compound	symmetry	system	observed	theory	atomic volume [Å3/atom]
RuPtCuAl	Pmmm	-	-	DFT (r2SCAN)	13.3
CuK₂F₂Br₂	C2/m	-	-	r2SCAN+rVV10	21.8
Ag4SiGeS6	Cm	-	-	DFT (LDA)	20.4
Pd₅MnP	P4/mmm	-	-	DFT (r2SCAN)	14.9
GaAuMg₂S₄	I4̄2m	-	-	DFT (r2SCAN)	21.9
Li₃NaB₂F₁₀	C2/m	under biaxial strain of -0.5% in the (001) plane	-	DFT (PBEsol)	10.9
Mg₂Ba₂SeS₃	Pmm2	+2% uniaxial strain parallel to [001]	-	DFT (PBEsol)	25.7
SnGe	R3̄m	at 0.5 GPa	-	MS0	28.6
PdPtRhTa	I4̄m2	-	-	DFT (r2SCAN)	15.1
MoNbHf₄C₆	C2/m	-	-	DFT (r2SCAN)	11.9
bismuth selenochloride	P3m1	-	-	PET-OMat-S+D3(BJ) (machine-learned potential)	29.5
Sn₃Si₅GeC₃	Cm	-	-	hybrid DFT (HSE06)	18.1
ZrSn2S2Se4	P3m1	-	-	vdW-DF	28.1
FeB-type hafnium monosilicide	-	at 2.5 GPa	HfSi (Pnma) at ambient pressure: volume = 16.97 Å³/atom (diffraction)	DFT (PBEsol)	16.4
Cs₂GeCl₅I	I4mm	-	-	PET-OMAD-S (machine-learned potential)	31.7
Ba₂H₂BrI	P4mm	-	-	HSEsol	26.3
CoScC₂	P4/nmm	-	-	hybrid DFT (HSE06)	9.9
PbCdCu₂S₂Te₂	Fmm2	at 2 GPa	-	DFT (LDA)	24.3
InScCl₄Br₂	C2	-	-	r2SCAN+D3(BJ)	27.8
Ga₂B₂AsSb₃	R3m	-	-	DFT (PBEsol)	21.5
hexagonal WC	P-6m2	+2.4% uniaxial strain along [0001]	unstrained WC (P-6m2): volume = 10.32 Å³/atom (diffraction)	rev-vdW-DF2	10.6
YRhSi	P4/nmm	-	-	DFT (r2SCAN)	18.8
FeSi-type cobalt monosilicide	-	+2.4% uniaxial strain parallel to [110]	-	PET-OMat-S (machine-learned potential)	11.0
IrBa₂O₄	I4/mmm	under biaxial strain of -0.5% in the (110) plane	-	SG4	14.9